Within DFT (PBE), w-BN (#186) is found to have a volume of 6.0 Å³/atom. When BN (F-43m) is measured, the volume is 5.91 Å³/atom (diffraction). TaWAl2N4 (P3m1) was studied in DFT (PBEsol), where its volumetric mass density equals 8.649 g/cm³, its nearest-neighbor distance averaged over all atoms equals 1.910 Å, its cell length a equals 3.037 Å, its unit cell dimension c equals 22.82 Å and its average nearest-neighbor distance at the 4-coordinate Ta site equals 2.070 Å. Within EAM (force field), Cu3Al5 (Pm) (-2.4% biaxial strain in the (001) plane) is found to have an E(ε) − E(0) of 18.29 meV/atom and an average of the two in-plane principal stresses (tension taken as positive) of -9.412 GPa. Within EAM (force field), Ti<sub>3</sub>W<sub>4</sub> (#69) is found to have a volume of 16.6 Å³/atom. RuPt2 (P-3m1) was studied in DFT-LDA, where its calculated energy band gap equals 0.00 eV. ordered Ga<sub>0.5</sub>Al<sub>1.5</sub>O<sub>3</sub> (#148) was studied in DFT (PBEsol), where its calculated minimum vertical band gap equals 4.754 eV. As measured, Ga0.5Al1.5O3 (alloy, R-3c) has a band gap of 7.88 eV (film, XPS energy-loss onset). Within PET-MAD-S 1.6 (machine-learned potential), Cs<sub>2</sub>PdAgF<sub>6</sub> (#225) is found to have a lowest zone-centre optic mode frequency (negative when imaginary) of -59.88 1/cm. Within DFT-LDA, W<sub>3</sub>AlC<sub>2</sub> (#194) is found to have a mean density of states in a window of roughly ±0.4 eV centred on E<sub>F</sub> of 0.616 states/eV per atom. La2RuAlO6 (I4/m) was studied in r2SCAN meta-GGA, where its calculated energy band gap equals 0.00 eV. Within HSE06 hybrid DFT, ordered Zr<sub>0.5</sub>Ti<sub>0.5</sub>Se<sub>2</sub> (#11) is found to have a calculated energy band gap of 0.90 eV. HfTaPtZn (#99) was studied in r2SCAN meta-GGA, where its formation energy per atom equals -0.37 eV/atom. Within r2SCAN meta-GGA, GeTiO<sub>4</sub> (#149) (+0.5% biaxial strain in the (0001) plane) is found to have an E(ε) − E(0) of -0.076 meV/atom and an average of the two in-plane principal stresses (tension taken as positive) of 0.132 GPa.